Pb4MnFeSe4Te2 (P3m1), 1 + 1 superlattice by hybrid DFT (HSE06) => net spin moment 0.7 μB per atom
SnPbZrRuO6 (R3m, #160), (1+1) SL by DFT (LDA) => net spin moment 0.2 μB per atom
WVSe2Te2 (P3m1, #156) by PBE+D3(BJ) => net spin moment 0.1 μB per atom
TmFe2SiGe (I4mm), 1 + 1 superlattice by DFT (PBE) => net spin moment 0.6 μB per atom
Co4Mn2TiSb (P4/mmm, #123), (1+1) SL by DFT (r2SCAN) (remark: doubtful) => net spin moment 1.4 μB per atom
Sr2TiRuO6 (P4/mmm, #123) by DFT (PBEsol) (remark: doubtful) => net spin moment 0.0 μB per atom
MnFeCo2Ni2 (P4mm, #99), (1+1) SL by r²SCAN+rVV10 => net spin moment 1.8 μB per atom
VS2, two-dimensional crystal, two monolayers stacked with a 180° twist, sulfur above sulfur by DFT (LDA) => net spin moment 0.0 μB per atom
FePdNi2 (Pmm2, #25) by DFT (LDA) => net spin moment 1.2 μB per atom
TmFe2Si2 (I4/mmm) by DFT (PBE) => net spin moment 0.3 μB per atom
Fe2Rh2N (P4/mmm, #123) by DFT (PBE) => net spin moment 1.3 μB per atom
infinite-layer CaCoO2 (P4/mmm, #123) by DFT (PBE) => net spin moment 0.5 μB per atom
MgVAsP (P-6m2, #187), (2+2) SL by DFT (r2SCAN) => net spin moment 0.2 μB per atom
MnCoCuAl (P4mm, #99) by DFT (PBE) (remark: not the ground state) => net spin moment 1.1 μB per atom
Mn3Fe3SnGe (P3m1, #156), (2+2) SL by DFT (PBEsol) (remark: doubtful) => net spin moment 1.3 μB per atom
L10 PtFe (P4/mmm) by LDA (VWN) => net spin moment 1.6 μB per atom; vs experimental value: net moment 1.7 μB/atom